Computed values

Formula  Space group  System  Functional  Remark  Result  expt.
Al2SnGeSe3S  Cm  -  LDA  doubtful: the cell and its end members may not have kept one structure  energy of mixing from Al2Sn2Se3S and Al2Ge2Se3S in the Fmm2 structure -3.330 meV/atom  -
MgFeO4  Pnc2  -  r2SCAN  -  volume 10 Å³ per atom  -
SrP2O6 (strontium metaphosphate)  C2/m  -  TASK  -  mean electron mass 0.61 electron masses  -
HfSn2GeO8  Cmm2  -  r2SCAN  -  density 7.420 g/cm³; mean distance to the nearest neighbour 1.968 Å; lattice constant a 6.621 Å; lattice constant b 6.662 Å; lattice constant c 6.256 Å; mean distance from the Sn site to its 6 nearest neighbours 2.065 Å  -
MgZnC4N4S4  I-4  -  PBEsol  -  calculated band gap 3.9 eV  -
t-selenium  -  at 2 GPa  r²SCAN+D3(BJ)  without LO-TO splitting  top optical phonon 217 cm⁻¹  Se (P3221) at ambient pressure: highest zone-centre phonon = 237 cm⁻¹ (Raman-active A1 mode)
SnGe2SiSe8  P-4  -  PET-OMat-S (machine-learned potential)  -  bulk modulus 14 GPa  -
BaAg2NbS4  I222  -  r2SCAN  -  energy of formation -1.0 eV per atom  -
ordered AlTe0.5Se0.5  P-6m2  -  optPBE-vdW  -  volume 29 Å³ per atom  -
CuAgCdSnS4  I-4  -  MACE-MPA-0 (machine-learned potential)  -  volume 23 Å³ per atom  -
LiSr2AgO4  P4/mmm  +3% axial strain along [001] at fixed cross-section  PBEsol  -  calculated smallest direct gap 0.804 eV  -
Pt3Au2Cu  P-3m1  uniaxial strain ∥ [1-100]: -1.5%  EAM (force field)  -  volume 15 Å³ per atom  -